Computed values

Formula  Space group  Case  expt.  Theory  Remark  Result
GaZnPdRu  F-43m  -  -  MS0  -  average DOS within approximately ±0.2 eV of the Fermi level 0.309 states/eV per atom; mean magnitude of the group velocity on the Fermi surface 7.128 10⁵ m/s
Rb2KTlI4  P2/m  -  -  r2SCAN  -  cell length a 8.862 Å; unit-cell parameter b 5.114 Å; unit-cell parameter c 8.869 Å
α-UOF4  -  -  a = 13.095, c = 5.658 Å (diffraction)  PBEsol  -  cell length a 13.33 Å; unit-cell parameter c 5.794 Å
α-UO3  P-3m1  -  UO3 (P-3m1): band gap 2.26 eV (film, UV-vis spectroscopy)  r2SCAN  -  theoretical band gap 1.98 eV
clinopyroxene ZnCaGe2O6  -  -  -  HISS  -  theoretical smallest valence-to-conduction band gap at the same k-point 5.714 eV
GaPt3Fe  C2/c  (010) face, 21.7 Å thick layer  -  HSE06  -  net magnetic moment μ 0.83 μB/atom
Zn2CaSi2  I4/mmm  point defect As(Si), substituted fraction x = 1/10  -  r2SCAN  -  cell length a 4.206 Å; unit-cell parameter c 10.25 Å; average distance from the dopant site to its 5 nearest neighbors 2.606 Å; ΔV_atom/V_atom 1.430 %
Cr3Pd7  C2/m  (110) surface, 14.9 Å film  -  vdW-DF2  not the ground state  workfunction 5.08 eV
FeAgCs2Cl6 double perovskite  -  (110) face, 14.3 Å thick layer  -  AM05  not the ground state  highest spin magnetic moment among all atomic sites 3.863 μB
CuF3  Im-3  neutral point defect F(i), 32-atom simulation cell  -  r2SCAN  -  displacement d_max of the most displaced host atom 2.229 Å
InTi3N2  P63/mmc  neutral point defect In(Ti) (6-fold site), 48-atom simulation cell  -  HSE06  -  average DOS within approximately ±0.4 eV of the Fermi level 0.427 states/eV per atom
MnFe3Au8Zn4  Pm-3m  -  -  MS2  -  net magnetic moment μ 0.82 μB/atom
AlNiRhMn  F-43m  (110) face, 8.3 Å thick layer  -  PBEsol  -  average DOS within approximately ±0.2 eV of the Fermi level 0.538 states/eV per atom; spin polarization around the Fermi energy -10.09 %; highest spin magnetic moment among all atomic sites 3.736 μB
Al2Ru3Mo  P4/mmm  (110) face, 6.3 Å thick layer  -  PBEsol  doubtful: this method may have relaxed the cell to another structure than the given one  workfunction 4.89 eV
Pd2AuAgSn4  P-3m1  (10-10) surface, 10.8 Å film  -  r2SCAN  -  surface energy per unit area 0.82 J/m2
Pd2PtTe3Se3  P3m1  (11-20) face, 5.9 Å thick layer  -  PBEsol  -  workfunction 5.01 eV